First-principles data

When MoWSe2Te2 (#187) (+2.4% biaxial strain in the (0001) plane, other dimensions held) is calculated with DFT (PBE), the calculated band gap is 0.42 eV.

When InYLiP2 (#47) is calculated with DFT (PBEsol), the lowest optical phonon at the zone centre (negative if imaginary) is 48.92 cm⁻¹.

When PdTi2Si3 (#21) is calculated with DFT (PBEsol), the density of states within about 0.4 eV of the Fermi level is 0.754 states/eV per atom.

We ran DFT (PBEsol) on GaBi2ScO6 (#146) and found that its formation energy is -2.04 eV/atom.

We ran DFT (PBEsol) on a sheet of Pt2SnSe6 (+0.5% biaxial strain in its plane) and found that its mean distance to the nearest neighbour is 2.523 Å, its height between the outermost atoms is 2.995 Å, its shortest distance from Se to its first shell of neighbours is 2.496 Å and its longest distance from Se to its first shell of neighbours is 2.706 Å.

We ran DFT (r2SCAN) on AlNi2As (#31) and found that its volume is 13.2 Å³/atom.

When Gd3LaO4Cl4 (#38) is calculated with PBE+U, the formation energy is -3.51 eV/atom.

We ran rSCAN on ZnCdSe2 (#156) and found that its calculated band gap is 1.25 eV. Experimentally, ZnCdSe2 (alloy, F-43m) has a band gap of 2.1 eV (experimental value quoted from Adachi's 2009 compilation).

When BiSe (#194) is calculated with PBE+D3(BJ), the formation energy is -0.18 eV/atom. In the lab, BiSe (P-3m1) shows a formation enthalpy of -0.249 eV/atom (298.15 K, direct synthesis calorimetry).

We ran revPBE on Al5Co2Ru3 (#10) (+1.5% uniaxial strain along [100], other dimensions held) and found that its density of states within about 0.2 eV of the Fermi level is 0.650 states/eV per atom.

We ran DFT (PBE) on Ni2CoMn (#47) (+1.5% uniaxial strain along [010], other dimensions held) and found that its density of states within about 0.2 eV of the Fermi level is 0.895 states/eV per atom, its mean Fermi velocity is 2.760 10⁵ m/s, its spin polarisation near the Fermi level is -27.64 %, its largest spin moment on one atom is 3.221 μB, its energy relative to the unstrained cell is 2.026 meV/atom and its uniaxial stress, positive in tension is 3.817 GPa.

We ran MACE-MPA-0 (machine-learned potential) on AlRu2W (#225) and found that its longitudinal speed of sound in a polycrystal is 5.855 km/s, its transverse speed of sound in a polycrystal is 2.648 km/s and its elastic Debye temperature is 366.8 K.

We ran DFT (PBEsol) on Cu6PtRh (#187) and found that its density of states within about 0.2 eV of the Fermi level is 0.565 states/eV per atom.

We ran PET-OMAD-S (machine-learned potential) on Ti3Hf3C4 (#156) (at 16 GPa) and found that its volume is 12.4 Å³/atom.

When PdPt3Ge2Si2 (#6) (+0.8% uniaxial strain along [100]) is calculated with PET-OMAD-S (machine-learned potential), the volume is 15.5 Å³/atom.

When Zn5MgO6 (#8) is calculated with DFT-LDA, the calculated band gap is 1.02 eV.